Calculated properties

According to r²SCAN+D3(BJ)-ATM, HfSnS2Se2 [Cm] (-4.5% uniaxial strain along [001], other dimensions held) has an average DOS within approximately ±0.2 eV of the Fermi level of 0.066 states/eV per atom, a strain energy per atom of 17.94 meV atom⁻¹ and a σ (uniaxial, tension positive) of -5.352 GPa.
At the DFT-PBEsol level, CrB-type TaB (+3% shear strain between [100] and [010]) shows an average DOS within approximately ±0.2 eV of the Fermi level of 0.209 states/eV per atom, an average electron speed at the Fermi level of 6.604 10⁵ m/s, a strain energy per atom of 7.737 meV atom⁻¹ and a τ of 7.475 GPa.
At the DFT-r2SCAN level, WNi4 [I4/m] (+1.2% uniaxial strain along [110]) shows an average DOS within approximately ±0.2 eV of the Fermi level of 0.860 states/eV per atom, a strain energy per atom of 1.140 meV atom⁻¹ and a σ (uniaxial, tension positive) of 2.806 GPa.
At the AM05 level, Pd4Se [P-421c] shows an average DOS within approximately ±0.2 eV of the Fermi level of 0.458 states/eV per atom.
According to r²SCAN+rVV10, inverse Heusler Mn2RuSn [F-43m] (-1.5% biaxial strain in the (111) plane, other dimensions held) has an average DOS within approximately ±0.2 eV of the Fermi level of 0.358 states/eV per atom, an average electron speed at the Fermi level of 4.523 10⁵ m/s, a spin polarisation near the Fermi level of 44.78 % and a highest spin moment of any atom of 3.948 μ_B.
At the DFT-PBEsol level, V2MoSi2 [P4/mbm] (remark: doubtful: the average over energy may be far from the value at the Fermi level itself, and can even change the other way) shows an average DOS within approximately ±0.2 eV of the Fermi level of 0.868 states/eV per atom.
According to DFT (LDA), MoAu [Pmmn] has an average DOS within approximately ±0.2 eV of the Fermi level of 0.657 states/eV per atom and an average electron speed at the Fermi level of 4.322 10⁵ m/s.
At the DFT-r2SCAN level, Au2Sn [Cmc21] shows an average DOS within approximately ±0.2 eV of the Fermi level of 0.341 states/eV per atom, a Drude plasma energy ħω_p averaged over directions of 6.067 eV and a directionally averaged resistivity–mean free path product of 12.73 10⁻¹⁶ Ω m².
According to WC, NbW4Mo [C2/m] (+3% uniaxial strain along [010]) has an average DOS within approximately ±0.2 eV of the Fermi level of 0.405 states/eV per atom, a strain energy per atom of 14.46 meV atom⁻¹ and a σ (uniaxial, tension positive) of 9.646 GPa.
According to DFT-r2SCAN, Ir (+1.6% uniaxial strain along [110], other dimensions held) has an average DOS within approximately ±0.2 eV of the Fermi level of 0.904 states/eV per atom, an average electron speed at the Fermi level of 7.956 10⁵ m/s, a Drude plasma energy ħω_p averaged over directions of 10.66 eV, a directionally averaged resistivity–mean free path product of 3.745 10⁻¹⁶ Ω m², a strain energy per atom of 7.753 meV atom⁻¹ and a σ (uniaxial, tension positive) of 10.62 GPa. Experiment gives Ir (Fm-3m) a product of resistivity and mean free path of 3.8 10⁻¹⁶ Ω m² (film, 295 K, by Fuchs' model, Fuchs-Sondheimer fit of resistivity against thickness).
According to rev-vdW-DF2, SrAuSn2Si [I4mm] has an average DOS within approximately ±0.2 eV of the Fermi level of 0.274 states/eV per atom, a Hill-averaged shear modulus G_H of 17.27 GPa, a Young's modulus E in the Hill approximation of 47.12 GPa, a c11 of 70.32 GPa, a c12 of 59.03 GPa and a c13 of 44.56 GPa.
According to v2-sregTM, Ti3S4Te2 [P3m1] has an average DOS within approximately ±0.2 eV of the Fermi level of 0.381 states/eV per atom.